DFT results

Crystal, Symmetry, System, Theory, Remark, Result, experiment
PtNiGeSi, Pmc21, (001) plane strained biaxially by +1%, vdW-DF-C09, -, D(E) averaged from about 0.2 eV below to about 0.2 eV above EF 0.267 states/eV per atom, -
In2Ga2SSe3, P3m1, -, PBE+D3(BJ), -, V/N 26 Å³/atom, -
lead cadmium zinc selenide Pb6CdZnSe8, P2/m, -, DFT (PBE), -, me* 0.13 mₑ, -
Ge2SbInTe5, P3m1, -, rVV10, -, calculated bandgap 0.0 eV, -
rubidium tantalum oxide Rb3TaO8, I-42m, -1.2% uniaxial strain parallel to [100], DFT (r2SCAN), -, calculated minimum direct energy gap 3.960 eV, -
cubic HfO2, -, -, DFT (PBEsol), -, lattice parameter along the a axis 5.021 Å; D_calc 11.05 g cm⁻³; mean nearest-neighbour (NN) spacing 2.174 Å, "a = 5.1 Å (CaF2 type (C1)), density 10.43 g/cm³ (cubic)"
Cu-Co-Ni compound Cu2Co3Ni3, P4mm, -, EAM (force field), -, GH 72.27 GPa; Young's modulus E in the Hill approximation 189.6 GPa; elastic tensor component C11 220.5 GPa; elastic tensor component C12 142.0 GPa; elastic tensor component C13 141.9 GPa; elastic tensor component C33 219.9 GPa, -
BaPbZr2O6, Pmm2, -, DFT (PBEsol), -, formation energy per atom -3.0 eV per atom, -
CrMn2GaN, P4/mmm, -3% biaxial strain in the (001) plane, DFT-LDA, -, strain component in the direction normal to (001) 1.618 %, -
zeta phase FeZn13, -, (001) plane strained biaxially by +1.5%, DFT (PBEsol), -, V/N 14 Å³/atom, "unstrained FeZn13 (C2/m): volume 14.66 Å³/atom (293 K, diffraction)"
TaNbC2, P-6m2, "-2.4% biaxial strain in the (0001) plane, other dimensions held", DFT (PBE), -, calculated bandgap 0.0 eV, -
SrMgHfTiO6, F-43m, at 2 GPa, DFT (PBE), -, calculated minimum direct energy gap 1.505 eV, -
Ge5SiN8, F-43m, "+4.5% strain along the [111] axis, no transverse cell relaxation", PBE+D3(BJ), doubtful, hole effective mass (harmonic mean over directions) 1.039 mₑ, -
La2Ti2O5S, P4/mmm, -, DFT (PBEsol), -, V/N 13 Å³/atom, -
zinc-blende CrSb, F-43m, -, DFT-LDA, -, D(E) averaged from about 0.4 eV below to about 0.4 eV above EF 0.472 states/eV per atom; near-EF spin polarization 95.29 %; largest local spin magnetic moment μ_spin 3.117 μ_B, "CrSb (NiAs type, P63/mmc): ordered moment 2.8 μB (for Cr, neutron diffraction)"
Na4SeSO8, F222, -3.6% uniaxial strain parallel to [100], PET-OMat-S (machine-learned potential), -, V/N 14 Å³/atom, -
Ga2TeSe, P-6m2, -, rSCAN, -, me* 0.14 mₑ, -
Nb-W-Mo compound Nb3W2Mo, P3m1, +1.6% uniaxial strain parallel to [11-20], WC, -, D(E) averaged from about 0.2 eV below to about 0.2 eV above EF 0.654 states/eV per atom, -
ZrGeSi4N8, I-4, -, DFT (PBE), -, formation energy per atom -0.8 eV per atom, -
Mn-Pt-Ag-Sn compound MnPtAgSn, F-43m, in the unit cell of MnPtAgGe, PW91, -, D(E) averaged from about 0.2 eV below to about 0.2 eV above EF 0.330 states/eV per atom; average band velocity magnitude at EF 6.631 10⁵ m/s; near-EF spin polarization -2.41 %; largest local spin magnetic moment μ_spin 3.663 μ_B, -
NaBiSn2O6, P4mm, at 1.5 GPa, PBE0@PBE, -, calculated minimum direct energy gap 4.542 eV, -
Li2TaNbSe6, R-3, -, DFT (PBE), doubtful: it includes the strain energy of another functional's geometry, formation energy per atom -0.7 eV per atom, -
scandium gallium aluminum oxide Sc2GaAlO6, R3, -, DFT (PBE), -, "D_calc 4.446 g cm⁻³; mean nearest-neighbour (NN) spacing 1.955 Å; lattice parameter along the a axis 5.171 Å; unit cell dimension c 13.68 Å; ⟨dNN⟩ (Ga site, 3-fold coordination) 1.954 Å", -
ZrTi5, P-6m2, +2% uniaxial strain along [11-20], DFT (PBEsol), -, D(E) averaged from about 0.2 eV below to about 0.2 eV above EF 1.056 states/eV per atom; strain energy Es 2.557 meV atom⁻¹; uniaxial stress (tension positive) 2.006 GPa, -